Computed values

With PBE, we obtain for Br substituting for O (site 2 of 3) in ZrTi3O8 (C222) (1 in 24) a unit cell dimension a of 5.553 angstrom, a b of 10.08 angstrom, a c-axis lattice parameter of 5.568 angstrom, an average distance from the impurity site to the 3 nearest atoms of 2.553 angstrom and a ΔV_atom/V_atom of 4.332 %.

Calculations on In4YGaAl6N12 (No. 1) with PBEsol yield a unit cell dimension a of 6.323 angstrom, a b of 6.594 angstrom and a c-axis lattice parameter of 8.433 angstrom.

With PBE, we obtain for Mg2SSe (P3m1) a unit cell dimension a of 4.138 angstrom and a c-axis lattice parameter of 13.44 angstrom.

Calculations on Al-site Sn in GaAlSb2 (No. 160) (1/7 substitution) with PBE yield a unit cell dimension a of 4.428 angstrom, a c-axis lattice parameter of 21.84 angstrom, an average distance from the impurity site to the 4 nearest atoms of 2.864 angstrom and a ΔV_atom/V_atom of 2.716 %.

With PBE, we obtain for Ga4AlAs2Sb3 (No. 160) a unit cell dimension a of 4.275 angstrom and a c-axis lattice parameter of 52.26 angstrom.

Calculations on rutile MoO2 with r2SCAN yield a unit cell dimension a of 4.923 angstrom, a c-axis lattice parameter of 2.709 angstrom, a ρ_calc of 6.473 g/cm^3, a mean nearest-neighbour distance of 1.959 angstrom and a separation of the closest pair of atoms of 1.959 angstrom. As measured, it has a = 4.847, c = 2.814 Å (diffraction). As measured, MoO2 (P21/c) has a density of 6470 kg/m³ (298 K).

With PBEsol, we obtain for orthorhombic PdSn a unit cell dimension a of 6.123 angstrom, a b of 3.926 angstrom, a c-axis lattice parameter of 6.298 angstrom, a ρ_calc of 9.878 g/cm^3, a mean nearest-neighbour distance of 2.656 angstrom and a separation of the closest pair of atoms of 2.656 angstrom. Measurements on PdSn (Pnma) find a = 6.13 Å (oP8, on the paper's own axes).

With PBEsol, we obtain for a substitutional Mg atom in hcp Ag (1/36 substitution) a unit cell dimension a of 2.864 angstrom, a c-axis lattice parameter of 4.709 angstrom, an average distance from the impurity site to the 12 nearest atoms of 2.868 angstrom and a ΔV_atom/V_atom of 0.114 %.